DFT results

| Crystal | Space group | System | Theory | Remark | Result | observed |
|---|---|---|---|---|---|---|
| YAl(BO3)2 | R-3 | - | r2SCAN meta-GGA | - | shear modulus 87 GPa; Young's modulus 225 GPa | - |
| V2N | P-3m1 | - | r2SCAN meta-GGA | - | formation energy -1.03 eV/atom | V2N (P-31m): formation enthalpy -264.5 kJ/mol, or -0.9138 eV/atom (298 K) |
| SnSr2Tl2Zn | Cm, #8 | - | r2SCAN meta-GGA | - | density 7.34 g/cm³; energy above competing phases 76 meV/atom; cohesive energy 2.53 eV/atom; states at Fermi level 0.28 per eV per atom | - |
| AsCo2Ti(110) surface | Fm-3m, #225 | - | r2SCAN meta-GGA | - | surface energy 1.19 J/m2 | - |
| CuCoSc2O5 | P3m1 | - | r2SCAN+U+rVV10 | the magnetic order is undecided | largest atomic moment 1.72 μB; magnetisation 0.00 T | - |
| Al9Mn2 | P21/c, #14 | double counting: fixed, bands: pbesol, kelvin: 600 | PBEsol+DMFT at 600 K with a fixed double counting | - | magnetic ions' share of the states at the poorer edge of the gap by DMFT, taken as 0 if there is no gap or a wide band sets it 0.00 % | - |
| NaCdP | P63/mmc | (0001) surface | r2SCAN meta-GGA | - | ionization energy 2.72 eV | - |
| As2Ba8Cr4Hf5O20Sc2V2 | P4/mmm, #123 | - | DFT (PBEsol) | - | volume 15.1 Å³/atom | - |
| CdTe | P-3m1 | - | r2SCAN+rVV10 | - | volume 33.7 Å³/atom | CdTe (F-43m): volume 34.01 Å³/atom (diffraction) |
| Y2Mn2O3Se2 | I4/mmm | - | HSE06 hybrid DFT | - | computed least direct gap 2.79 eV | - |
| Ge4Se3S | P-1 | - | HSE06 hybrid DFT | - | computed band gap 1.45 eV | GeS0.25Se0.75 (alloy, Pnma): band gap 1.27 eV (nanostructure, diffuse reflectance) |
| Ag4BaBi4Sr3(30-1) surface | C2/m, #12 | - | r2SCAN+rVV10 | - | surface energy 0.72 J/m2 | - |
| Sn2SrZn | P21/m, #11 | - | r2SCAN meta-GGA | - | computed band gap 0.00 eV | - |
| Bi3Ca3Rh | R-3m, #166 | - | r2SCAN meta-GGA | - | density 6.68 g/cm³; energy above competing phases 63 meV/atom; cohesive energy 3.42 eV/atom; states at Fermi level 0.39 per eV per atom | - |
| AlFe4GeO8 | R3, #146 | - | r2SCAN meta-GGA | - | shear modulus 80 GPa; Young's modulus 211 GPa | - |
| BeAlAsTe | R3m | - | r2SCAN with spin-orbit coupling | - | split-off energy of the valence edge in r2SCAN 0.564 eV; spin splitting at the valence edge in r2SCAN 0.000 meV; linear coefficient of the valence edge's spin splitting in r2SCAN 0.00 eV Å; share of Rashba's pattern in the valence edge's spins in r2SCAN 0.00 %; spin splitting at the conduction edge in r2SCAN 0.000 meV | - |
| AuBiCeO6Sr | Pm, #6 | - | r2SCAN meta-GGA | - | shear modulus 38 GPa; Young's modulus 102 GPa | - |
| Cu3Ga4Mn9(001) surface | P4/mmm, #123 | - | r2SCAN meta-GGA | - | surface energy 1.71 J/m2 | - |
| GeHf2N4 | Pnma, #62 | - | r2SCAN meta-GGA | - | volume 10.9 Å³/atom | - |
| Cr2O6Te | P-31m, #162 | - | r2SCAN+rVV10 | - | volume 9.9 Å³/atom | Cr2O6Te (P42/mnm): volume 10.35 Å³/atom (diffraction) |
| AlB3CoHO8 | Cmce, #64 | - | r2SCAN meta-GGA | - | net magnetic moment 0.00 μB/atom | - |
| GaInV6(211) surface | Pm-3, #200 | - | r2SCAN meta-GGA | - | work function 4.01 eV | - |
| BaGeO2(SO4) | P21 | - | r2SCAN meta-GGA | - | density 4.21 g/cm³; energy above competing phases 58 meV/atom; cohesive energy 5.06 eV/atom | - |
| AgAsIn2S2 | I-4m2, #119 | - | HSE06 hybrid DFT | - | computed band gap 0.80 eV | - |